PBEsol predicts that a film with its surfaces parallel to the (111) planes of AuAg3 (~7 Å thick, outermost Ag replaced by Cd) has a work function of 4.28 eV.
PBE predicts that a (001)-oriented surface of tetragonal VNb2CN2 in I4/mmm (d_slab = 6.7 Å) (remark: doubtful) has a surface energy of 0.58 J/m².
PBE predicts that tetragonal ordered CsCaBr2.5Cl0.5 in I4/mmm has a mean electronic relative permittivity of 2.933, a long-wavelength refractive index (mean over directions) of 1.713 and a birefringence (extraordinary less ordinary index) of -0.011.
PBEsol predicts that beta-NiAs2 has a volume of 16.0 Å³ per atom. Measurements on it find a volume of 16.29 Å³/atom (diffraction).
PBE gives a (010)-oriented surface of orthorhombic Ge2N2O in Cmc2_1 (d_slab = 8.7 Å) a computed smallest direct gap of 1.860 eV.
PET-OMat-S (machine-learned potential) gives a (11-20)-oriented surface of trigonal ordered Mg0.25Zn0.75S0.5Se0.5 in P3m1 (d_slab = 10.0 Å) a surface energy of 0.30 J/m².
HSE06 gives a (110)-oriented surface of zircon-type VBiO4 (d_slab = 10.5 Å) a computed smallest direct gap of 3.927 eV.
PBEsol gives SnHfGeSiO8 in Pm an energy of formation of -2.41 eV per atom.
PET-OMat-S (machine-learned potential) gives a neutral vacancy on the Se sublattice in trigonal AgCs5Se3 in P31m (pure-element reservoirs, 27-atom supercell) a defect formation energy of 2.63 eV.
HSEsol predicts that orthorhombic ordered Sn0.5Ge0.5ScSbS4 in C222 has a computed band gap of 0.42 eV.
vdW-DF-cx gives an ultrathin sheet of orthorhombic ZrTe5 in Cmcm (2-layer slab) a work function of 4.51 eV.
r2SCAN+D3(BJ) predicts that a (100)-oriented surface of tetragonal GaSb in I-4m2 (d_slab = 8.2 Å) (remark: doubtful) has a work function of 4.54 eV. In experiments on GaSb (F-43m), the work function is 4 eV (single crystal, (100) face, p-type).
r2SCAN gives a (010)-oriented surface of orthorhombic PdIrGe2 in Pmc2_1 (d_slab = 6.2 Å) a density of states within about 0.2 eV of the Fermi level of 0.288 states/eV per atom.
SevenNet-0 (machine-learned potential) gives tetrataenite (NiFe) an energy of formation of -0.06 eV per atom.
r2SCAN predicts that monoclinic GaAlInSc3N6 in Cm has a static permittivity of 43.1.
SevenNet-l3i5 (machine-learned potential) predicts that Sr3Ca5 in I4/mmm has a transverse speed of sound in a polycrystal of 1.749 km/s and an elastic Debye temperature of 161.3 K.
PBEsol gives Ga incorporated on the Si sublattice in cubic Ni2SiO4 in Fd-3m (1 out of 4) a net spin moment of the cell of 15 μB and a largest spin moment on one atom of 1.514 μB.
SCAN gives monoclinic In5Ag4Au3 in Cm (remark: doubtful: it includes the strain energy of another functional's geometry) an energy of formation of -0.11 eV per atom.
LDA gives a (100)-oriented surface of orthorhombic B3As2Sb in Imm2 (d_slab = 5.2 Å) a work function of 5.55 eV.
PBEsol predicts that a (110)-oriented surface of cubic Cd2LaCa in Fm-3m (d_slab = 8.1 Å) has a surface energy of 0.84 J/m².
PBE gives trigonal NiCoFe in P3m1 a net moment of 1.57 μB per atom. Experimentally, Fe0.3333Co0.3333Ni0.3333 (alloy, Fm-3m) has a saturation moment per atom of 1.7 μB (5 K, SQUID magnetometry).
PET-OMat-S (machine-learned potential) gives As substituting for Se in MoSSe in P-6m2 (under +2% of biaxial strain in the (0001) plane, 1 in 8) (remark: doubtful: it includes the strain energy of another functional's geometry) a substitution energy of 1.26 eV.
WC predicts that the (11-20) surface of Tl3AsSe3 in R3m (4.9 Å film) has an ionization potential of 4.42 eV.
r2SCAN+D4 predicts that a neutral H interstitial in Al4N3P in P-43m (64-atom cell, from the pure elements) has a defect formation energy of 0.09 eV.